Calculated properties

TaNbC (P3m1)
functional: DFT-PBEsol
magnetic moment per atom: 0.00 μB per atom

cubic BaAuSi (barium gold silicide) (P213), (110) face
functional: DFT (r2SCAN)
vacuum work function: 2.13 eV

tetragonal W4ReSi10 (tungsten rhenium silicide) (I4/m)
functional: DFT (r2SCAN)
incompressibility: 236 GPa

triclinic Pd13Si2 (palladium silicide) (P-1), (11-2) face
functional: DFT (r2SCAN)
vacuum work function: 5.05 eV

cubic Li2O (lithium oxide) (Fm-3m)
functional: DFT (r2SCAN)
self-trapping energy E_ST of a hole: 0.48 eV
self-trapped hole level depth: 1.34 eV

orthorhombic ZnBeS2 (zinc beryllium sulfide) (Pmn21)
functional: DFT (r2SCAN)
calculated electronic band gap: 3.67 eV

Lu17Al15O48 (R-3)
functional: DFT (r2SCAN)
incompressibility: 175 GPa

tetragonal Na3PO4
functional: DFT (r2SCAN)
shear modulus of elasticity: 30 GPa
modulus of elasticity: 75 GPa

monoclinic Al4 Mg19 P84 Si40 Zn21 (C2)
functional: LAK
enthalpy of formation: -0.48 eV atom⁻¹

monoclinic Ag1 O8 Ru1 S2 (001) surface (C2/m)
functional: DFT (r2SCAN)
IP: 5.01 eV

monoclinic MnWO4 (manganese tungsten oxide) (P2/c)
functional: DFT (r2SCAN)
site magnetic moment (max.): 4.08 μB
magnetisation μ_0M: 0.00 T
ferromagnetic stabilization energy relative to the lowest competing magnetic order: -22 meV per magnetic atom
experiment: ordered moment = 4.6 μB (for Mn, at a low temperature, by neutron powder diffraction, on a polycrystal)

Ag2S (P43212)
functional: DFT (r2SCAN)
mass per unit volume: 6.74 g/cm3
decomposition energy (negative if stable): 30 meV per atom
cohesive energy E_c: 2.99 eV atom⁻¹
experiment: Ag2S (P21/c): density = 7 g/cm³, cohesive energy = 3.03 eV per atom (heats of formation)

rhombohedral Pt3Te2 (platinum telluride) (R-3m)
functional: r2SCAN+rVV10
average volume per atom: 21.8 Å^3/atom

cubic BaPb26Se27 (barium lead selenide) (Fm-3m), (210) face
functional: DFT (r2SCAN)
specific surface energy: 0.31 J m-2

cubic Ag4Hf3S8 (silver hafnium sulfide) (P4332)
functional: r2SCAN+rVV10
average volume per atom: 20.9 Å^3/atom

hexagonal C6 Ge2 Ti3 Zr4 (P63/mmc)
functional: DFT (r2SCAN)
average volume per atom: 13.3 Å^3/atom